Simulation summary

## MnNbVO6 (space group P1)
hybrid DFT (HSE06) results
magnetic moment: 0.6 μ_B/atom

## Ti6AgAl (space group P-6m2)
DFT (PBEsol) results
remark: doubtful: the average over energy may be far from the value at the Fermi level itself, and can even change the other way
density of states within about 0.2 eV of the Fermi energy: 1.430 states/eV per atom

## HgAl4As4S (space group R3m)
DFT (r2SCAN) results
E_form: -0.6 eV per atom

## Pt3Cd2Cu (space group P-3m1)
hybrid DFT (HSE06) results
remark: without LO-TO splitting
top zone-centre optical mode: 226 1/cm

## HfSn2 (space group Cmcm), -2.25% biaxial strain in the (001) plane
DFT (PBEsol) results
density of states within about 0.2 eV of the Fermi energy: 0.374 states/eV per atom
E_strain: 9.243 meV per atom
avg. in-plane stress (+ = tension): -3.079 GPa

## wurtz-kesterite Ag2ZnSiS4, -1.5% biaxial strain in the (010) plane
DFT (PBEsol) results
lowest zone-centre optic mode frequency (negative when imaginary): 35.88 1/cm
mean electronic dielectric constant ε_∞: 6.859
n_avg (long-wavelength limit, mean over directions): 2.619

## GaPSSe3 (space group P1)
DFT (PBEsol) results
remark: without LO-TO splitting
top zone-centre optical mode: 501 1/cm

## NiAs-type SnCu (space group P6_3/mmc)
r²SCAN+rVV10 results
atomic volume: 18 Å3/atom
expt.: volume = 19.33 Å³/atom (diffraction)

## RbBa2TlI6 (space group R3)
hybrid DFT (HSE06) results
calculated energy band gap: 4.8 eV

## Ti2VCN2 (space group Imm2)
PET-OMAD-S (machine-learned potential) results
remark: without LO-TO splitting
top zone-centre optical mode: 692 1/cm

## InGa3P2Sb2 (space group C2)
DFT-LDA results
calculated energy band gap: 0.5 eV

## CsRbS (space group P42/mmc)
DFT (PBEsol) results
E_form: -1.1 eV per atom

## AlBN2 (space group P-4m2), +0.75% biaxial strain in the (110) plane
PET-MAD-S 1.6 (machine-learned potential) results
lowest zone-centre optic mode frequency (negative when imaginary): 438.6 1/cm
lattice thermal conductivity at room temperature, averaged over x, y and z: 95.45 W/(m·K)
basal-plane (⊥ c) lattice thermal conductivity at room temperature: 104.8 W/(m·K)
c-axis lattice thermal conductivity at room temperature: 76.78 W/(m·K)
isotopically pure lattice thermal conductivity κ_pure at room temperature, averaged over x, y and z: 97.73 W/(m·K)

## Pd4CuSi3 (space group P4/mmm)
DFT (r2SCAN) results
density of states within about 0.2 eV of the Fermi energy: 0.338 states/eV per atom

## K2NiF4-type Ba2ZrO4, at 3 GPa
DFT (r2SCAN) results
atomic volume: 17 Å3/atom
expt.: Ba2ZrO4 (I4/mmm) at ambient pressure: volume = 17.16 Å³/atom (diffraction)

## Li3Ti3Ir3SnSi2 (space group Imm2), +2.25% biaxial strain in the (100) plane
DFT (r2SCAN) results
lowest zone-centre optic mode frequency (negative when imaginary): 98.45 1/cm